PBE predicts that lutetium mononitride [Fm3̄m] has an average volume per atom of 13.3 Å³ per atom. Experiment gives it a volume of 13.53 Å³/atom (diffraction).
PBEsol gives Li₂Sr₆SbAsO₁₂ [R3̄] an average volume per atom of 13.5 Å³ per atom.